{"compound": "tetragonal Al1 Ga1 Ni1 Pd1", "space_group": "P4mm, no. 99", "method": "DFT (PBEsol)", "formation enthalpy [eV per atom]": -0.6}
{"compound": "tetragonal ordered Si0.5Ge2.5N4", "space_group": "I-4, no. 82", "method": "DFT (PBE)", "formation enthalpy [eV per atom]": -0.1}
{"compound": "orthorhombic Mg1 O3 Zn2", "space_group": "Imm2, no. 44", "method": "LAK", "remark": "doubtful: it includes the strain energy of another functional's geometry", "formation enthalpy [eV per atom]": -2.2}
{"compound": "Hf2S", "space_group": "P63/mmc", "method": "DFT (PBEsol)", "formation enthalpy [eV per atom]": -1.1}
{"compound": "orthorhombic germanium(IV) selenide", "space_group": "Fdd2, no. 43", "experimental value": "GeSe2 (P21/c): formation enthalpy = -0.353 eV per atom (by combustion calorimetry in fluorine)", "method": "r2SCAN meta-GGA", "remark": "doubtful: it includes the strain energy of another functional's geometry", "formation enthalpy [eV per atom]": -0.3}
{"compound": "monoclinic Ga1 In5 Se3 Te3", "space_group": "Cm, no. 8", "system": "sheet, 1 layer", "method": "vdW-DF-C09", "remark": "doubtful: it includes the strain energy of another functional's geometry", "formation enthalpy [eV per atom]": -0.3}
{"compound": "monoclinic Mo3 Ta1 W1", "space_group": "Cm, no. 8", "method": "PET-OMat-S (machine-learned potential)", "formation enthalpy [eV per atom]": -0.1}
{"compound": "cubic Au1 Li3", "space_group": "Fm-3m, no. 225", "method": "DFT (PBEsol)", "formation enthalpy [eV per atom]": -0.4}
{"compound": "orthorhombic ordered BaSi1.5Ge0.5", "space_group": "Imm2, no. 44", "method": "SevenNet-l3i5 (machine-learned potential)", "formation enthalpy [eV per atom]": -0.4}
{"compound": "rhombohedral Pt3 S2 Se4", "space_group": "R3, no. 146", "method": "optB88-vdW", "remark": "doubtful: it relaxed to a cell whose proportions differ from the given one's by over 8%", "formation enthalpy [eV per atom]": -0.4}
{"compound": "monoclinic Al1 Ga1 N3 Y1", "space_group": "P21, no. 4", "method": "DFT (PBE)", "formation enthalpy [eV per atom]": -1.1}
{"compound": "rhombohedral As2 Ga5 P1 Sb2", "space_group": "R3m, no. 160", "method": "DFT (PBEsol)", "formation enthalpy [eV per atom]": -0.2}
{"compound": "rhombohedral C3 Hf2 N1 Ti2", "space_group": "R-3m, no. 166", "method": "PET-OMAD-S (machine-learned potential)", "formation enthalpy [eV per atom]": -1.2}
{"compound": "monoclinic N1 Nb1 O1", "space_group": "C2/m, no. 12", "method": "DFT (PBE)", "formation enthalpy [eV per atom]": -1.8}
{"compound": "monoclinic Al1 Ga2 In1 Sb4", "space_group": "Cm, no. 8", "method": "SevenNet-l3i5 (machine-learned potential)", "formation enthalpy [eV per atom]": -0.1}
{"compound": "cubic lead zirconate titanate 50/50", "space_group": "Fm-3m, no. 225", "method": "DFT (PBE)", "formation enthalpy [eV per atom]": -2.4}
{"compound": "monoclinic As1 S12 Sb7", "space_group": "Pm, no. 6", "method": "PBE+D3(BJ)", "formation enthalpy [eV per atom]": -0.4}
{"compound": "monoclinic Cd3 S3 Se2 Zn2", "space_group": "Cm, no. 8", "method": "DFT (PBE)", "formation enthalpy [eV per atom]": -0.7}
{"compound": "hexagonal Na6 Se4 Zn1", "space_group": "P63mc, no. 186", "method": "DFT (PBEsol)", "formation enthalpy [eV per atom]": -1.0}
{"compound": "4Hc-tantalum(IV) selenide", "space_group": "P63mc, no. 186", "system": "sheet, 1 layer", "method": "PBE+D3(BJ)", "formation enthalpy [eV per atom]": -0.7}
{"compound": "monoclinic ordered Hf0.125Zr0.875N", "space_group": "C2/m, no. 12", "method": "PET-OMat-S (machine-learned potential)", "formation enthalpy [eV per atom]": -1.8}
{"compound": "Ga4 S1 Se1 Te2", "system": "sheet", "method": "revPBE+D3", "remark": "doubtful: it includes the strain energy of another functional's geometry", "formation enthalpy [eV per atom]": -0.4}
{"compound": "monoclinic Co1 Fe1 Ni1 Pt1", "space_group": "Cm, no. 8", "method": "DFT (PBEsol)", "formation enthalpy [eV per atom]": -0.1}
{"compound": "orthorhombic Al1 Ga2 Rh3 Th3", "space_group": "Amm2, no. 38", "method": "PET-MAD-S 1.6 (machine-learned potential)", "formation enthalpy [eV per atom]": -1.0}